{"compound": "Sr₆Nb₄O₁₅", "space_group": "#2", "method": "r2SCAN meta-GGA", "volume [Å³/atom]": 14}
{"compound": "W₃S₇", "space_group": "#59", "method": "r2SCAN+rVV10", "volume [Å³/atom]": 21}
{"compound": "RuSe₂", "space_group": "#11", "method": "r2SCAN+rVV10", "volume [Å³/atom]": 20, "measured": "RuSe2 (Pa-3): volume = 17.42 Å³/atom (diffraction)"}
{"compound": "Al₂Hf₃N₅", "space_group": "#12", "method": "r2SCAN meta-GGA", "volume [Å³/atom]": 10}
{"compound": "CaTi₂Te₅", "space_group": "#12", "method": "r2SCAN meta-GGA", "volume [Å³/atom]": 30}
{"compound": "MnCrSiO4", "space_group": "P21/c", "method": "r2SCAN+U", "volume [Å³/atom]": 12}
{"compound": "BaNiC", "space_group": "#164", "method": "r2SCAN meta-GGA", "volume [Å³/atom]": 20}
{"compound": "gammas-Li₂FeSiO₄", "method": "r2SCAN+U", "volume [Å³/atom]": 10, "measured": "Li2FeSiO4 (Pmn21): volume = 10.44 Å³/atom (diffraction)"}
{"compound": "TaNbO₄", "space_group": "#109", "method": "r2SCAN meta-GGA", "volume [Å³/atom]": 12}
{"compound": "CuCo₂FeO₅", "space_group": "#12", "method": "r2SCAN+U", "volume [Å³/atom]": 10}
{"compound": "CsVSe₂", "space_group": "#98", "method": "r2SCAN+rVV10", "volume [Å³/atom]": 37}
{"compound": "Ca₅MgFe₄(CO₂)₂(CO₃)₁₂", "space_group": "#1", "method": "r2SCAN+U", "volume [Å³/atom]": 12}
{"compound": "Ti₂Fe₂GaC₃", "space_group": "#194", "method": "DFT (PBEsol)", "volume [Å³/atom]": 10}
{"compound": "V₁₂Mo₃C₁₄", "space_group": "#193", "method": "r2SCAN meta-GGA", "volume [Å³/atom]": 10}
{"compound": "Hf₃In₂Ga", "space_group": "#65", "method": "r2SCAN meta-GGA", "volume [Å³/atom]": 20}
{"compound": "Al₆O₈(O₂)", "space_group": "#2", "method": "r2SCAN meta-GGA", "volume [Å³/atom]": 9}
{"compound": "Pt₂WO₅", "space_group": "#88", "method": "r2SCAN meta-GGA", "volume [Å³/atom]": 14}
{"compound": "BiScIrO₆", "space_group": "#150", "method": "r2SCAN+rVV10", "volume [Å³/atom]": 13}
{"compound": "NaNiO₂", "space_group": "#15", "method": "r2SCAN+U", "volume [Å³/atom]": 10, "measured": "NaNiO2 (C2/m): volume = 9.98 Å³/atom (diffraction)"}
{"compound": "PtAu2MoO6", "space_group": "P21/m", "system": "no spin", "method": "r2SCAN meta-GGA", "volume [Å³/atom]": 15}
{"compound": "Mo₃O₅", "space_group": "#15", "method": "HSE06 hybrid DFT", "volume [Å³/atom]": 11}
{"compound": "Ga₂Sn₃O₉", "space_group": "#167", "system": "NM calculation", "method": "r2SCAN+rVV10", "volume [Å³/atom]": 11}
{"compound": "As9F", "space_group": "R3", "method": "r2SCAN+rVV10", "volume [Å³/atom]": 30}
{"compound": "TbTiVN4", "space_group": "P21/c", "method": "r2SCAN meta-GGA", "volume [Å³/atom]": 13}